With DFT (LDA), we obtain for a (001) slab of orthorhombic perovskite NbSrO3 (film thickness 11.3 Å) a theoretical band-gap energy of 0.00 eV.
Calculations on a substitutional Ir impurity at the Ta site (Ir_Ta) in B-tantalum pentoxide (1-in-8 replacement) with DFT-HSE06 yield a theoretical widest band gap in the vicinity of the Fermi level of 1.755 eV, a theoretical occupied-unoccupied gap of 1.755 eV and a total spin magnetic moment of the cell of 2 μB. Measurements on undoped Ta2O5 (phase not stated) find a band gap of 3.9 eV.
Calculations on a (010) slab of ordered InP0.5As0.5 in Cm, monoclinic (film thickness 4.2 Å) with DFT-HSE06 yield an ionization potential of 5.65 eV.
Calculations on a (100) slab of Na2RbSbO4 in I-42m, tetragonal (film thickness 8.9 Å) with MS-PBEl yield an ionization potential of 6.15 eV.
With TM, we obtain for titanium aluminum nitride (Ti6Al2N) in Fm-3m, cubic an electronic density of states near the Fermi level (within about 0.4 eV) of 1.052 states/eV per atom.
Calculations on Al substituting for Si (next to 4 Si) in SnGe2Si5 in I-42m (1 in 25) with DFT-PBEsol yield a theoretical widest band gap in the vicinity of the Fermi level of 0.307 eV and a theoretical occupied-unoccupied gap of 0.000 eV.
With DFT-PBEsol, we obtain for a (010) film of calcium zirconate (film thickness ~10 Å, plane indexed on the ordered lattice, Mg replacing the outermost Ca atoms) an electron affinity χ of 2.29 eV.
Calculations on a sheet of sodium hexachlorozirconate in R-3, rhombohedral (4L) with HSE06+D3(BJ) yield a theoretical direct band gap of 5.033 eV.
With BEEF-vdW, we obtain for a substitutional Fe impurity at the Mn site (Fe_Mn) in τ-manganese aluminum in P4/mmm, tetragonal (1-in-16 replacement) an electronic density of states near the Fermi level (within about 0.4 eV) of 0.597 states/eV per atom.
With DFT-HSE06, we obtain for a neutral Si monovacancy (V_Si) (site 3 of 4) in palladium nickel silicide (Pd3NiSi4) in Pm, monoclinic (32-atom supercell, elemental reference states) (remark: doubtful: it includes the strain energy of another functional's geometry) an E_form of 0.87 eV.
Calculations on a substitutional La impurity at the Ba site (La_Ba) in barium titanium oxide (Ba2Ti5O9) in P4/mmm, tetragonal (1-in-4 replacement) with HISS yield an electronic density of states near the Fermi level (within about 0.4 eV) of 0.197 states/eV per atom.
Calculations on MgCa2Li4Si2N6 in C2/m, monoclinic with DFT-r2SCAN yield an a-axis length of 5.876 Å, a b-axis lattice constant of 9.773 Å and a unit cell dimension c of 5.597 Å. Experimentally, MgCa2Li4Si2N6 (C2/m) has a = 5.906, b = 9.817, c = 5.611 Å (single crystal, 293 K, single-crystal X-ray diffraction, on the paper's own axes).